DFT results

CdAlBiTe in Pca21
functional: r²SCANh
calculated band gap: 1.07 eV

VO2(B) in C2/m
functional: r²SCAN+U
volume: 11.4 Å³ per atom
expt.: volume 11.42 Å³/atom (diffraction)

AgCuGa2Te2S2 in No. 5
functional: r²SCAN+rVV10
lattice thermal conductivity in its best direction at 300 K by the Boltzmann equation in r2SCAN: 1.57 W/(m K)

KCdAuSe2 in No. 67, (241) surface
functional: r²SCAN+rVV10
surface energy: 0.41 J/m²

TaW in No. 65
functional: r²SCAN+rVV10
bulk modulus: 261 GPa

BaBeSiO4 in No. 8
functional: DFT (r2SCAN)
formation energy: -3.18 eV per atom

CsGaS2-mC16 in C2/c
functional: Boltzmann equation in r²SCAN
share of the lattice thermal conductivity that is tunnelling between modes at 300 K by the Boltzmann equation in r2SCAN: 6.00 %
ratio of the best direction's lattice thermal conductivity to the worst's at 300 K by the Boltzmann equation in r2SCAN: 7.76
lattice thermal conductivity in its worst direction at 300 K by the Boltzmann equation in r2SCAN: 0.46 W/(m K)
mean width of the phonons, as a share of their frequency, at 300 K by the Boltzmann equation in r2SCAN: 4.80 %
mean lattice thermal conductivity at 300 K by the Boltzmann equation in r2SCAN: 1.50 W/(m K)

A-site-ordered perovskite NdCu3Fe4O12, temperature: 300, grain: 20, mass of: Nd, mass: 87.6
functional: Boltzmann equation in r²SCAN+U, with Nd's mass set to 87.6
mean width of the phonons, as a share of their frequency, at 300 K by the Boltzmann equation in r2SCAN+U, with one element's mass changed: 1.40 %
share of the heat-carrying phonons' scattering that is by four-phonon collisions at 300 K by the Boltzmann equation in r2SCAN+U, with one element's mass changed: 4.4 %

Y2TeS2 in No. 71
functional: DFT (r2SCAN)
volume: 30.3 Å³ per atom

NaPdF3 in P-1
functional: DFT (r2SCAN)
largest atomic moment: 1.35 μB
magnetisation: 0.00 T
lead of parallel spins over the best other order: -12 meV per magnetic atom

VFeCo4Ga2 in No. 166
functional: DFT (r2SCAN)
mean screening shift of Co 2p3/2: -0.26 eV

InSn2I5 in No. 140, (001) surface
functional: r²SCAN+rVV10
surface energy: 0.18 J/m²

BiSb7Te12 in C2/m, (001) surface
functional: r²SCAN+rVV10
surface energy: 0.16 J/m²

LiPrSb in P4/nmm, (111) surface
functional: DFT (r2SCAN)
work function: 3.30 eV

Zr3Rh3Ga in No. 63
functional: anisotropic Eliashberg theory in r²SCAN
superconducting temperature by anisotropic Eliashberg theory in r2SCAN: 2.1 K

Bi4O7 in No. 2
functional: a fit to the RPA's screening (on r²SCAN's bands)
inverse range of the screening: 1.31 Å⁻¹